crystal  space group  case  functional  remark  result  lab value
Sb4S3  #166  (0001) plane strained biaxially by -1.5%, remaining dimensions unchanged  r²SCAN+D3(BJ)  -  nearest-neighbor distance averaged over all atoms 2.741 Å; smallest first-neighbour distance of sulfur 2.660 Å; longest center-to-vertex distance in the S coordination polyhedron 2.891 Å  -
MgIr2O6  #65  -  GGA-PBEsol  -  ΔHf -1.25 eV per atom  -
Cd2YPt  Cmcm  -  GGA-PBEsol  -  wavenumber of the lowest-lying optical phonon at the Brillouin zone centre (negative if imaginary) 61.76 1/cm  -
BaPd2Zn5  #71  -  PET-OMat-S (machine-learned potential)  -  volume per atom 20.4 A^3/atom  -
PbMnZnF6  #149  -  MACE-MPA-0 (machine-learned potential)  -  wavenumber of the lowest-lying optical phonon at the Brillouin zone centre (negative if imaginary) 70.03 1/cm  -
D023 MnPd3  -  -  r²SCAN  -  volume per atom 15.0 A^3/atom  volume 14.83 Å³/atom (diffraction)
In4Co  #72  -  HSE12  -  electronic density of states near the Fermi level (within about 0.2 eV) 0.301 states/eV per atom  -
AuAsSe4  #15  -  SevenNet-l3i5 (machine-learned potential)  doubtful: it relaxed to a cell whose proportions differ from the given one's by over 8%; without LO-TO splitting  ω_max(Γ) 231 1/cm  -
PtNi4  I4/m  +0.8% biaxial strain in the (001) plane  GGA-PBEsol  -  strain perpendicular to the (001) plane -1.007 %  -
Cd2Cu5S7  #160  -  PET-OMat-S (machine-learned potential)  -  ΔHf -0.25 eV per atom  -
Ni7GaAs2  I4/mmm  +2% biaxial strain in the (001) plane  HSE  -  electronic density of states near the Fermi level (within about 0.2 eV) 0.277 states/eV per atom  -
V2CoIrSi2  #115  uniaxial strain ε = +1% along [110]  HSE  -  mean transverse strain ε_trans -0.316 %  -